| crystal | space group | system | method | remark | result | measured |
|---|---|---|---|---|---|---|
| NiAgCu5 | I4mm | - | GGA-PBEsol | - | unit cell dimension a 2.625 angstrom; lattice parameter c 24.30 angstrom; calculated density 9.604 g/cm^3; ⟨d_NN⟩ 2.493 angstrom; minimum interatomic distance 2.448 angstrom | - |
| PtPdSi | Pm | As substituting for Si (site 3 of 3), 1 in 12 | r²SCAN | - | unit cell dimension a 6.379 angstrom; b-axis lattice constant 3.580 angstrom; lattice parameter c 6.453 angstrom; average bond length at the dopant site (9 nearest neighbors) 2.554 angstrom; change in average atomic volume 0.843 % | - |
| 2H-TaS2 | P63/mmc | point defect Gd_Ta, with 25% gadolinium | rVV10 | - | unit cell dimension a 3.436 angstrom; lattice parameter c 12.26 angstrom; average bond length at the dopant site (6 nearest neighbors) 2.704 angstrom; change in average atomic volume 5.352 % | - |
| CaAg4Bi | F-43m | - | r²SCAN | - | unit cell dimension a 8.017 angstrom; calculated density 8.773 g/cm^3; ⟨d_NN⟩ 2.987 angstrom; avg. distance from Bi to its 16 NNs 3.362 angstrom | - |
| MoRu6Al5 | Immm | point defect Ir_Ru (next to 7 Al and 1 Mo), 1/12 substitution | r²SCAN | - | unit cell dimension a 4.251 angstrom; b-axis lattice constant 6.004 angstrom; lattice parameter c 12.73 angstrom; average bond length at the dopant site (8 nearest neighbors) 2.620 angstrom; change in average atomic volume 0.083 % | - |
| B2 PdCu | Pm-3m | Si substituting for Cu, 25% Si | r²SCAN | - | unit cell dimension a 2.977 angstrom; average bond length at the dopant site (8 nearest neighbors) 2.578 angstrom; change in average atomic volume -0.259 % | - |
| CsRbAgSb | P21/m | Ba substituting for Rb, 1 in 8 | r²SCAN | - | unit cell dimension a 6.635 angstrom; b-axis lattice constant 6.613 angstrom; lattice parameter c 7.592 angstrom; average bond length at the dopant site (15 nearest neighbors) 4.156 angstrom; change in average atomic volume -0.763 % | - |
| ScIrCoGa | F-43m | - | r²SCAN | - | unit cell dimension a 6.090 angstrom | - |
| Ba2Mg2Sb2O | P63/mmc | - | r²SCAN | - | unit cell dimension a 4.790 angstrom; lattice parameter c 20.21 angstrom | - |
| La3PdZn | C2/m | - | r²SCAN | - | unit cell dimension a 9.272 angstrom; b-axis lattice constant 6.878 angstrom; lattice parameter c 9.674 angstrom; calculated density 7.122 g/cm^3; ⟨d_NN⟩ 2.935 angstrom; conventional unit-cell parameter β 117.2 ° | - |
| Co5Pd3 | I4/mmm | Ni substituting for Co (next to 8 Co and 4 Pd), 1 in 20 | GGA-PBEsol | - | unit cell dimension a 5.172 angstrom; lattice parameter c 7.285 angstrom; average bond length at the dopant site (12 nearest neighbors) 2.592 angstrom; change in average atomic volume -0.027 % | - |
| orthorhombic perovskite LaInO3 | - | point defect Y_La, 1/8 substitution | r²SCAN | - | unit cell dimension a 5.936 angstrom; b-axis lattice constant 8.236 angstrom; lattice parameter c 5.704 angstrom; average bond length at the dopant site (8 nearest neighbors) 2.541 angstrom; change in average atomic volume -0.942 % | - |
| CaPd12 | P6/mmm | - | r²SCAN | - | unit cell dimension a 5.234 angstrom; lattice parameter c 9.010 angstrom | - |
| CdZn5Se4Te2 | Cm | - | r²SCAN | - | unit cell dimension a 15.47 angstrom; b-axis lattice constant 12.45 angstrom; lattice parameter c 9.940 angstrom | - |
| zincblende MgSe | F-43m | point defect Te_Se, 1/27 substitution | r²SCAN | - | unit cell dimension a 5.966 angstrom; average bond length at the dopant site (4 nearest neighbors) 2.737 angstrom; change in average atomic volume 0.958 % | - |
| TlCuHfS3 | Cmcm | point defect Br_S (3-fold site), 1/18 substitution | r²SCAN | - | unit cell dimension a 3.709 angstrom; b-axis lattice constant 14.32 angstrom; lattice parameter c 9.785 angstrom; average bond length at the dopant site (3 nearest neighbors) 2.763 angstrom; change in average atomic volume 0.921 % | - |
| TaFeGe | P-62m | point defect Al_Ge (next to 6 Fe and 3 Ta), with 16.7% aluminum | r²SCAN | doubtful: the cells may be in different spin or electronic states, so their differences needn't come from the stated change | unit cell dimension a 6.585 angstrom; lattice parameter c 3.418 angstrom; average bond length at the dopant site (9 nearest neighbors) 2.514 angstrom; change in average atomic volume 2.949 % | - |
| Mg9In2Al | P4/mmm | - | r²SCAN | - | unit cell dimension a 4.439 angstrom; lattice parameter c 13.22 angstrom | - |
| Cu3Au-type NbIr3 | - | point defect Hf_Ir, 1/24 substitution | r²SCAN | - | unit cell dimension a 3.919 angstrom; average bond length at the dopant site (12 nearest neighbors) 2.820 angstrom; change in average atomic volume 1.490 % | - |
| ZrSSe | P3m1 | - | r2SCAN+D3(BJ) | - | unit cell dimension a 3.728 angstrom; lattice parameter c 24.04 angstrom | - |
| CoS | P-3m1 | - | r²SCAN | - | unit cell dimension a 3.298 angstrom; lattice parameter c 5.232 angstrom | - |
| ordered SrS0.8Se0.2 | C2/m | point defect As_S (site 2 of 2), 1/12 substitution | HSE06 | - | unit cell dimension a 14.35 angstrom; b-axis lattice constant 4.332 angstrom; lattice parameter c 10.50 angstrom; average bond length at the dopant site (6 nearest neighbors) 3.119 angstrom; change in average atomic volume 1.245 % | - |
| Ba2Bi2O7 | Imma | - | r²SCAN | - | unit cell dimension a 8.012 angstrom; b-axis lattice constant 11.04 angstrom; lattice parameter c 8.174 angstrom | - |
| NbMo3Al2C2 | P3m1 | point defect Ge_Al (next to 6 Al, 3 Mo and 3 Nb), 1/8 substitution | r²SCAN | - | unit cell dimension a 3.044 angstrom; lattice parameter c 13.48 angstrom; average bond length at the dopant site (12 nearest neighbors) 2.907 angstrom; change in average atomic volume -0.220 % | - |
| RuPS | P21/c | - | HSE06 | - | unit cell dimension a 5.696 angstrom; b-axis lattice constant 5.743 angstrom; lattice parameter c 5.767 angstrom | - |
| K2NiF4-type Ba2ZrO4 | - | - | HSE06 | - | unit cell dimension a 4.187 angstrom; lattice parameter c 13.42 angstrom; calculated density 6.069 g/cm^3; ⟨d_NN⟩ 2.249 angstrom; avg. distance from Zr to its 6 NNs 2.099 angstrom | a = 4.205, c = 13.587 Å (diffraction) |
| Rb2NaAlH6 | Fm-3m | - | r²SCAN | - | unit cell dimension a 8.274 angstrom | - |
| Li2CO3 | P63/mcm | - | r²SCAN | - | unit cell dimension a 4.587 angstrom; lattice parameter c 5.295 angstrom | - |
| A15 Ta3Au | Pm-3n | Re substituting for Au, 1 in 8 | r²SCAN | - | unit cell dimension a 5.205 angstrom; average bond length at the dopant site (12 nearest neighbors) 2.858 angstrom; change in average atomic volume -0.337 % | - |
| MnAg3Se4 | I-42m | point defect Re_Mn, 1/4 substitution | r²SCAN | - | unit cell dimension a 6.032 angstrom; lattice parameter c 11.16 angstrom; average bond length at the dopant site (4 nearest neighbors) 2.301 angstrom; change in average atomic volume 0.834 % | - |
| K2SnBr4 | C2/m | - | HSE06 | - | unit cell dimension a 14.86 angstrom; b-axis lattice constant 4.359 angstrom; lattice parameter c 9.191 angstrom; calculated density 3.363 g/cm^3; ⟨d_NN⟩ 3.093 angstrom; conventional unit-cell parameter β 121.1 ° | - |
| TiNbCo8Cu2 | Cm | - | r²SCAN | doubtful | unit cell dimension a 8.117 angstrom; b-axis lattice constant 4.692 angstrom; lattice parameter c 8.154 angstrom | - |